First-principles data

HfMn2 (P63/mmc); r2SCAN meta-GGA; formation enthalpy: -0.19 eV atom⁻¹ [lab value: formation enthalpy -0.21 eV per atom (give or take 0.021, by direct synthesis calorimetry)]
Sc₂NiS (R3̄m, #166); r2SCAN meta-GGA; current spin polarisation (positive for majority spin): 0.00 %; smallest principal plasma frequency: 2.34 eV; largest principal plasma frequency: 3.41 eV; electron mean free path–resistivity product λρ_0: 17.0 10⁻¹⁶ Ω m²; ρλ along the best axis: 14.9 10⁻¹⁶ Ω m²; resistivity times electron mean free path along the axis where the product is largest: 24.1 10⁻¹⁶ Ω m²